Simulation summary

We ran PET-OMAD-S (machine-learned potential) on Zn₆SnO₈ [Fm3̄m] and found that its vL (polycrystal) is 5.778 km s⁻¹, its isotropic aggregate VS is 2.878 km s⁻¹ and its θD from the mean sound velocity is 437.1 K.
When LaF₂Cl [R3̄m] is calculated with r²SCAN+rVV10, the theoretical minimum direct energy gap is 5.401 eV.
We ran r2SCAN meta-GGA on Cs₂Hg₃Zr₂S₈ [P1̄] and found that its min. optical phonon freq. at Γ (imag. as negative) is 13.77 cm⁻¹, its mean electronic dielectric constant ε∞ is 4.838 and its directionally averaged long-wavelength refractive index is 2.200.
We ran r2SCAN meta-GGA on α′-Ag₃In [Pm3̄m] (shear strain of +2.25% between the [001] and [110] directions) (remark: without LO-TO splitting) and found that its maximum zone-center phonon frequency (no LO-TO splitting) is 149 cm⁻¹.
When InGaSTe [P3̄m1] ((0001) plane strained biaxially by -0.5%) is calculated with r²SCAN+D3(BJ), the strain component in the direction normal to (0001) is 0.342 %.
We ran BEEF-vdW on LuVS₄ [C2/c] (remark: doubtful: it includes the strain energy of another functional's geometry) and found that its ΔEf is -1.2 eV atom⁻¹.
When 2H-PbI₂ [P3̄m1] is calculated with HSEsol, the theoretical minimum direct energy gap is 2.830 eV. In experiments on it, the band gap is 2.57 eV (hexagonal).
We ran r2SCAN meta-GGA on Pd₂AgSn₂ [P3̄m1] and found that its DOS near EF (about ±0.2 eV) is 0.289 states/eV per atom.
When HfSnS4 [P3m1] is calculated with PBE0-1/3 (remark: doubtful: the step to a band edge, which was taken from another method's bands, may not hold here), the theoretical Eg is 3.2 eV.
When MgIn₂Se₄ [I4̄2m] ((110) plane strained biaxially by +0.8%) is calculated with PET-MAD-S 1.6 (machine-learned potential), the strain-induced change in total energy is 0.782 meV/atom and the average in-plane normal stress (+ tensile, − compressive) is 0.547 GPa.
When InAl₃N₃As [Pm] is calculated with HSE06 hybrid DFT (remark: doubtful: it includes the strain energy of another functional's geometry), the ΔEf is -0.7 eV atom⁻¹.
We ran DFT (PBEsol) on PbMn₂O₆ [P3̄1m] (remark: not the ground state) and found that its min. optical phonon freq. at Γ (imag. as negative) is 116.0 cm⁻¹.
When Ta4MoC4 [I4/m] is calculated with r2SCAN meta-GGA, the DOS near EF (about ±0.2 eV) is 0.233 states/eV per atom.
When Fe₂MnPd [Cmmm] is calculated with r2SCAN meta-GGA (remark: not the ground state), the magnetization M is 2.5 Bohr magnetons per atom.
We ran PET-OMAD-S (machine-learned potential) on SnPbSi₂O₈ [Cmm2] and found that its atomic volume is 10 Å³/atom.
We ran DFT (PBEsol) on LiMgPtP [F4̄3m] and found that its min. optical phonon freq. at Γ (imag. as negative) is -73.93 cm⁻¹.
We ran r2SCAN meta-GGA on Pt9Cd2In [P-3m1] and found that its theoretical Eg is 0.0 eV.
We ran r2SCAN meta-GGA on Cd₂Zn₃Te₅ [I4̄m2] and found that its ρ_calc is 5.650 g/cc, its mean nearest-neighbour distance is 2.695 Å, its unit-cell parameter a is 4.433 Å, its c-axis lattice parameter is 31.68 Å and its mean Cd-site bond distance (CN = 4) is 2.817 Å.
When Ga₂SSe₂ [Imm2] is calculated with PBEsol+D3, the atomic volume is 23 Å³/atom.
When TiSi₂C₃ [P3m1] (10 GPa) is calculated with DFT (PBEsol), the min. optical phonon freq. at Γ (imag. as negative) is 118.2 cm⁻¹, the κl,avg (300 K) is 125.7 W m-1 K-1, the in-plane (⊥ c) lattice thermal conductivity at room temperature is 162.2 W m-1 K-1 and the average κL at room temperature (isotopically pure) is 143.2 W m-1 K-1.
When Sc₂Se₃ [P3̄m1] is calculated with r²SCAN+rVV10, the atomic volume is 25 Å³/atom.
When VPd₂Au [P4/mmm] (uniaxial [100] strain of +1.5%, laterally clamped) is calculated with r2SCAN meta-GGA, the mean nearest-neighbour distance is 2.680 Å, the shortest Au–X distance (X in the first shell) is 2.762 Å and the longest center-to-vertex distance in the Au coordination polyhedron is 2.929 Å.
When V2Te [I4/mmm] is calculated with HSE06 hybrid DFT, the atomic volume is 15 Å³/atom.
We ran DD-r²SCANH on Bi₄O₇ [P1̄] ((100) plane strained biaxially by -3%) and found that its theoretical minimum direct energy gap is 2.679 eV. Experimentally, unstrained Bi4O7 (P-1) has a band gap of 1.89 eV (optical gap quoted from earlier work).
We ran PET-OMat-S (machine-learned potential) on AuPdSb [P2₁3] (remark: without LO-TO splitting) and found that its maximum zone-center phonon frequency (no LO-TO splitting) is 173 cm⁻¹.
We ran vdW-DF3-opt2 on La4O [Pm-3m] and found that its atomic volume is 28 Å³/atom.
When LaAgNiZn [R3m] is calculated with PET-OMat-S (machine-learned potential), the c44 is 21.12 GPa, the Poisson's ratio (Voigt–Reuss–Hill average) is 0.352, the vL (polycrystal) is 3.656 km s⁻¹, the isotropic aggregate VS is 1.746 km s⁻¹ and the θD from the mean sound velocity is 213.1 K.
We ran r²SCAN+D3(BJ) on Pt₃TeSSe₄ [P3m1] ((0001) plane strained biaxially by +2%) and found that its DOS near EF (about ±0.2 eV) is 0.294 states/eV per atom, its strain-induced change in total energy is 8.529 meV/atom and its average in-plane normal stress (+ tensile, − compressive) is 3.177 GPa.
We ran r2SCAN meta-GGA on CuAlSnS₄ [I4̄] and found that its atomic volume is 22 Å³/atom.
We ran r2SCAN meta-GGA on CoNiB₂ [Amm2] and found that its e-ph coupling constant is 0.356 and its electron mean free path (EMFP) at room temperature is 6.106 nm.
When GeSi₇ [P4̄3m] (uniaxial strain ε = -1.2% along [111]) is calculated with PBEsol on HSE06 bands with spin–orbit coupling (remark: doubtful), the directionally averaged electron mobility at room temperature is 1945 cm² V⁻¹ s⁻¹, the longitudinal electron mobility (parallel to stress, 300 K) is 1115 cm² V⁻¹ s⁻¹, the average electron mobility perpendicular to the stress at room temperature is 2361 cm² V⁻¹ s⁻¹, the directionally averaged hole mobility at room temperature is 1719 cm² V⁻¹ s⁻¹, the hole mobility parallel to the applied stress at room temperature is 3856 cm² V⁻¹ s⁻¹ and the average hole mobility perpendicular to the stress at room temperature is 650.4 cm² V⁻¹ s⁻¹.
When SrMg2PtIn [I4mm] is calculated with DFT (PBEsol) (remark: without LO-TO splitting), the maximum zone-center phonon frequency (no LO-TO splitting) is 270 cm⁻¹.